{"formula": "Lu4Au3Li", "sg": "P4/mmm", "case": "on the lattice of Y4Au3Li", "xc": "PET-OMat-S (machine-learned potential)", "remark": "without LO-TO splitting", "highest zone-center phonon [cm-1]": 276}
{"formula": "BiNaO6Sn2", "sg": "R3", "xc": "PBEsol", "hole mass (harmonic mean over directions) [m_e]": 1.700, "shear modulus (Hill average) [GPa]": 63.85, "Young's modulus (Hill average) [GPa]": 163.8, "elastic constant C11 [GPa]": 230.5, "elastic constant C12 [GPa]": 108.1}
{"formula": "InS", "sg": "R-3m", "case": "+3% shear strain between [11-20] and [0001]", "xc": "SevenNet-0+D3(BJ) (machine-learned potential)", "remark": "without LO-TO splitting", "highest zone-center phonon [cm-1]": 307, "lab value": "unstrained InS (Pnnm): highest zone-centre phonon 317.6 cm⁻¹ (single crystal, 300 K, Raman scattering)"}
{"formula": "B1 CsI", "xc": "r2SCAN", "volume [Å³/atom]": 59.2, "lab value": "CsI (Pm-3m): volume 47.62 Å³/atom (diffraction)"}
{"formula": "BiO5V", "sg": "C2/c", "case": "+0.75% biaxial strain in the (001) plane", "xc": "PBEsol", "volume [Å³/atom]": 16.0}
{"formula": "HgPb4S5", "sg": "I4", "xc": "r2SCAN", "electron effective mass [m_e]": 0.22}
{"formula": "As2Ca4HI", "sg": "R-3m", "xc": "HSE06", "computed smallest direct gap [eV]": 2.532}
{"formula": "Ag2NaLiZn2Se4", "sg": "C222", "xc": "r2SCAN", "electron effective mass [m_e]": 0.21}
{"formula": "Ba4Ca4GaSn3", "sg": "P1", "xc": "PBEsol", "density of states within about 0.4 eV of the Fermi level [states/eV per atom]": 0.821, "shear modulus (Hill average) [GPa]": 10.86, "Young's modulus (Hill average) [GPa]": 27.88, "highest zone-centre vibration of the computed cell [cm⁻¹]": 170.8, "energy of mixing from BaCaGa and BaCaSn in the C2/m structure [meV/atom]": -0.910, "Poisson's ratio (Hill average)": 0.284}
{"formula": "LaY2NO2", "sg": "P-3m1", "xc": "BEEF-vdW", "formation energy [eV/atom]": -2.57}
{"formula": "BiGaMg2O6", "sg": "R3", "xc": "mBEEF", "remark": "doubtful: the cell isn't fully relaxed", "computed band gap [eV]": 1.73}
{"formula": "ZrTaFeAl3", "sg": "R3m", "xc": "r2SCAN", "density of states within about 0.2 eV of the Fermi level [states/eV per atom]": 0.547, "spin polarisation near the Fermi level [%]": -11.51, "largest spin moment on one atom [μB]": 2.536}
{"formula": "MoN2", "sg": "P-6m2", "case": "+0.75% biaxial strain in the (0001) plane", "xc": "PBEsol", "energy relative to the unstrained cell [meV/atom]": 2.065, "mean in-plane stress, positive in tension [GPa]": 4.827}
{"formula": "Ge2O9Si2Sn", "sg": "C2", "xc": "PBEsol", "mean electronic relative permittivity": 3.807, "long-wavelength refractive index (mean over directions)": 1.951}
{"formula": "GaGePt", "sg": "F-43m", "xc": "r2SCAN", "resistivity at 300 K [μΩ cm]": 14.6}
{"formula": "S3Sc2SeZn", "sg": "Cm", "xc": "PBEsol", "volume [Å³/atom]": 24.9}
{"formula": "NiO2Pd", "sg": "R-3m", "case": "-1% biaxial strain in the (0001) plane", "xc": "PBEsol+DMFT", "largest lasting moment of a d shell in the paramagnet [μB]": 1.033, "largest instantaneous moment of a d shell [μB]": 1.516, "mass enhancement of the quasiparticles": 2.939}
{"formula": "Cl6NaRb2Sc", "sg": "Fm-3m", "xc": "PET-OMat-S+D3(BJ) (machine-learned potential)", "volume [Å³/atom]": 27.7}
{"formula": "HfMg2N4Ti", "sg": "P2/m", "xc": "PET-OMat-S (machine-learned potential)", "formation energy [eV/atom]": -1.43}
{"formula": "Hf2PtS6", "sg": "P-3m1", "case": "-1% uniaxial strain along [11-20]", "xc": "r²SCAN50+SOC", "computed smallest direct gap [eV]": 4.655}
{"formula": "TiVGe", "sg": "P-62m", "xc": "SevenNet-0 (machine-learned potential)", "formation energy [eV/atom]": -0.54}
{"formula": "B5P3NSb", "sg": "R3m", "xc": "LDA", "remark": "doubtful: it includes the strain energy of another functional's geometry", "formation energy [eV/atom]": -0.05}
{"formula": "Ca2HgNP", "sg": "P4/mmm", "xc": "PET-OMAD-S (machine-learned potential)", "elastic constant C44 [GPa]": 40.20, "Poisson's ratio (Hill average)": 0.249, "longitudinal speed of sound in a polycrystal [km/s]": 4.839, "transverse speed of sound in a polycrystal [km/s]": 2.798, "elastic Debye temperature [K]": 344.8}
{"formula": "CoFeNi2", "sg": "P4/mmm", "xc": "MACE-MPA-0 (machine-learned potential)", "lowest optical phonon at the zone centre (negative if imaginary) [cm⁻¹]": 179.9}
{"formula": "AuKNa2S2", "sg": "Pnnm", "xc": "HSE06", "computed smallest direct gap [eV]": 3.274, "hole mass (harmonic mean over directions) [m_e]": 2.207, "shear modulus (Hill average) [GPa]": 7.17, "Young's modulus (Hill average) [GPa]": 18.85, "Poisson's ratio (Hill average)": 0.314, "longitudinal speed of sound in a polycrystal [km/s]": 2.806}
{"formula": "W2TiC3", "sg": "Cm", "xc": "PET-OMat-S (machine-learned potential)", "formation energy [eV/atom]": -0.21}
{"formula": "CaMg2O8Sb2", "sg": "P-3", "xc": "HSE06", "volume [Å³/atom]": 16.2}
{"formula": "ordered GaTe0.5Se0.5", "sg": "R3m", "xc": "SevenNet-l3i5+D3(BJ) (machine-learned potential)", "lowest optical phonon at the zone centre (negative if imaginary) [cm⁻¹]": 40.79}
{"formula": "Bi4HgSi2Zn", "sg": "I-4", "xc": "PBEsol", "bulk modulus [GPa]": 44}
{"formula": "Hf3SeTe", "sg": "Cmcm", "xc": "optB88-vdW", "density of states within about 0.4 eV of the Fermi level [states/eV per atom]": 0.469}
{"formula": "BrCl3CsLi2Rb", "sg": "Cm", "xc": "M11", "computed band gap [eV]": 10.24}
{"formula": "Pb3Se2Sn3Te4", "sg": "C2/m", "case": "-1.5% biaxial strain in the (010) plane", "xc": "PBEsol", "remark": "doubtful: differences from other cells or methods may come from unequal k-meshes, smearings or other settings", "lowest optical phonon at the zone centre (negative if imaginary) [cm⁻¹]": 16.93}